crystal & symmetry & system & lab value & theory & remark & V/N [Å³/atom] \\
\hline
tetragonal MoGe$_2$ & - & biaxially strained by -1.2% in the (100) plane & unstrained MoGe2 (Pnma): volume 15.65 Å³/atom (diffraction) & DFT (r2SCAN) & - & 14.8 \\
Sc6CuAuAl4 & I4/mmm & - & - & DFT (r2SCAN) & - & 19.0 \\
BiIn$_2$FeO$_6$ & R3, no. 146 & - & - & r²SCANh & not the ground state & 12.8 \\
C$_3$H$_3$BrN$_2$O$_3$ & P2$_1$/m, no. 11 & - & - & r²SCAN+rVV10 & - & 11.4 \\
α-Bi2O3 & P21/c & +2% uniaxial strain along [100] & unstrained Bi2O3 (P21/c): volume 16.51 Å³/atom (diffraction) & SevenNet-l3i5 (machine-learned potential) & - & 17.2 \\
Y$_2$CS & R-3m, no. 166 & - & - & PET-MAD-S 1.6 (machine-learned potential) & - & 19.1 \\
HgCd4SSe4 & R3m & - & - & Stillinger-Weber (force field) & - & 27.2 \\
Cr$_2$TaMoC$_4$ & Pmm2, no. 25 & - & - & DFT (r2SCAN) & - & 9.7 \\
monoclinic InGaAl4Sb4P2 & Cm & - & - & MACE-MPA-0+D3(BJ) (machine-learned potential) & - & 26.5 \\
Te$_3$As$_4$ & R-3m, no. 166 & biaxially strained by +1.2% in the (0001) plane & - & r²SCAN+D3(BJ) & - & 25.7 \\
Li$_2$SrCaMg$_2$Si$_2$N$_6$ & C2, no. 5 & - & - & MACE-MPA-0+D3(BJ) (machine-learned potential) & - & 11.8 \\
Nb$_3$TiSi$_2$Sn$_2$ & P3m1, no. 156 & - & - & MACE-MPA-0 (machine-learned potential) & - & 18.9 \\
Y$_2$CoGa$_8$ & P4/mmm, no. 123 & - & - & DFT (r2SCAN) & - & 17.7 \\
In$_3$Al$_2$Sb$_5$ & C2/m, no. 12 & - & - & PET-MAD-S 1.6 (machine-learned potential) & - & 26.2 \\
Ba$_2$PtCuSb$_2$ & P-6m2, no. 187 & biaxially strained by +1.5% in the (0001) plane & - & DFT (r2SCAN) & - & 30.2 \\
Fr$_4$MgP$_2$ & R-3m, no. 166 & - & - & PET-MAD-S 1.6 (machine-learned potential) & - & 46.9 \\
wolframite-type NiMoO4 & P2/c & - & - & SevenNet-l3i5 (machine-learned potential) & - & 11.1 \\
Mg$_2$GdCu & I4/mmm, no. 139 & - & - & hybrid DFT (HSE06) & - & 21.3 \\
Nb5B6 & Cmmm & +1.5% uniaxial strain along [010] & - & DFT (r2SCAN) & - & 10.9 \\
YbBiO$_4$ & I4$_1$/amd, no. 141 & - & - & DFT (PBEsol) & - & 14.8 \\
NiCu$_3$Al & I4mm, no. 107 & at 7.5 GPa & - & DFT (PBEsol) & - & 11.2 \\
HgTlAsSe & R3m & - & - & DFT (r2SCAN) & - & 30.3 \\
TaW$_2$Al$_5$ & P4/mmm, no. 123 & - & - & TPSS & - & 15.5 \\
CaAu$_4$Sb$_2$ & R-3m, no. 166 & - & - & DFT (r2SCAN) & - & 22.7 \\